Computed values

the gas-phase dissociative ionization e⁻ + PH2(NEtMe) → PH2⁺ + NEtMe + 2 e⁻ was studied in CCSD(T)//ωB97X-D3(BJ) (remark: not checked against measurements), where its thermochemical threshold at 0 K equals 12.57 eV. When PdTe (P63/mmc) is measured, a = 4.152, c = 5.671 Å (NiAs-type hexagonal, powder X-ray diffraction). kotulskite (PdTe) (P63/mmc) was studied in RPBE, where its lattice parameter along the a axis equals 4.246 angstrom and its lattice parameter c equals 5.804 angstrom. single Mg atom on freestanding 1T-SnS2 monolayer with two S vacancies at nearest sites on opposite faces was studied in HSE06+rVV10 on r²SCAN+rVV10 geometries (remark: the same calculation in r2SCAN+rVV10 missed its lab check), where its adsorption energy at the most stable site, relative to the isolated atom (positive = bound) equals 3.74 eV and its energy at the global minimum site vs. adatom on the pristine sheet equals -1.57 eV. the gas-phase reaction cyclo[CH2CH2CH2CH2CH2CH2] → cyclo[CH2CH2CH2CH2CHCH] + H2 was studied in optB88-vdW//PBE0-D3(BJ) (remark: not checked against measurements), where its reaction enthalpy ΔrH at T = 298 K equals 105.1 kJ/mol. (cyclopentadienyl)tris(dimethylamido)hafnium adsorbed on amorphous Ta2O5 with 4.7 OH per 100 Å² of surface (1.27 nm² periodic slab, gas held at 10 Pa) was studied in transition-state theory on HSE06-D3(BJ)//r²SCAN+rVV10 (remark: not checked against measurements; one patch of a glass that a learned potential made; the slab has a lower form), where its log10(equilibrium coverage) of the molecularly adsorbed species at 250 °C, as a fraction of sites and with reactions neglected equals -0.1. An O atom (bonded to 1 In, 1 Ga and 1 Zn; 3.88 Å from the defect) at an O vacancy (charge 0; the missing O was bonded to 2 In and 1 Zn; nearest metals Zn at 1.6 Å, In at 1.9 Å, In at 1.9 Å, Ga at 3.3 Å and Zn at 3.6 Å) in a-InGaZnO4 obtained at a quenching rate of 3 K ps⁻¹ was studied in r2SCAN (remark: such values missed their lab check; a learned potential made the glass), where its ¹⁷O C_Q equals 3.22 MHz and its electric field gradient asymmetry parameter equals 0.56. Within rev-vdW-DF2//r²SCAN+rVV10, the reaction [C6H6N]* + HfCp(NMe2)3 → NMe2* + [C6H6N]Hf(C5H5)(NMe2)2 (HfCp(NMe2)3 = (cyclopentadienyl)tris(dimethylamido)hafnium) at a full inhibitor layer of aniline (bound by aniline → C6H6N* + ½ H2; 5.4 per nm²), less one molecule per cell, on pristine Cu(111) (lateral cell area: 1.48 nm²) (remark: not checked against measurements; a surface atom is drawn up, over an unknown barrier) is found to have an adsorbed-product state energy with respect to the isolated reactants of 0.53 eV and a reaction energy to the fully separated products, referenced to the separated reactants of 1.24 eV. the gas-phase reaction MoF5(OH) → MoF5 + OH was studied in a collision-limit estimate on PBE0-D3(BJ) (remark: not checked against measurements), where its upper bound on log10(k∞/s⁻¹) at 200 °C equals -11.4, its upper bound on log10(k∞/s⁻¹) at 300 °C equals -6.2 and its upper bound on log10(k∞/s⁻¹) at 400 °C equals -2.6. Sn on B's site in h-BN (P63/mmc) was studied in r²SCAN+rVV10 with HSE06 band edges (remark: such peaks were too low in GaN; this method missed its lab check on levels), where its Eem (radiative e⁻ capture, initial charge 0) equals 1.93 eV. Within r2SCAN, rhombohedral Pd7P3 (R-3, No. 148) is found to have a lattice parameter a (hexagonal setting) of 11.989 angstrom and a cell dimension c referred to hexagonal axes of 7.121 angstrom. Within RPBE, an adsorbed gold cluster of 4 atoms on clean TiN(100) (most favorable adsorption geometry found, cluster unreacted with the surface) (remark: the same calculation in r2SCAN+rVV10 missed its lab check; a larger cell may hold a lower, longer shape) is found to have an average adatom–adatom binding energy per atom of the cluster, isolated-adatom reference (positive = attractive) of 0.09 eV, an energy to remove one atom from the cluster as an isolated adatom of 0.42 eV, an energy per atom relative to the bulk metal of 0.30 eV, a mean adsorption energy per atom relative to free atoms (positive = exothermic) of 2.15 eV and an energy cost of dividing into two surface-bound clusters with 2 and 2 atoms of 0.81 eV. Within r²SCAN + spin-orbit coupling + Boltzmann transport with a constant mean free path, CaPdCd2 (Pnma) (r2SCAN structure, axes c < a < b) (remark: the same calculation in r2SCAN missed its lab check; the mean Hall coefficient's sign depends on the scattering that is assumed) is found to have an ordinary low-field Hall coefficient RH for B ∥ a at 295 K (negative for electrons) of -0.400 ×10⁻¹⁰ m³/C, a weak-field ordinary Hall coefficient at 295 K with the magnetic field along the b axis of -1.01 ×10⁻¹⁰ m³/C, a low-field ordinary Hall coefficient RH at 295 K for B ∥ c of 3.69 ×10⁻¹⁰ m³/C and a direction-averaged ordinary low-field Hall coefficient RH at 295 K (negative for electrons) of 0.761 ×10⁻¹⁰ m³/C.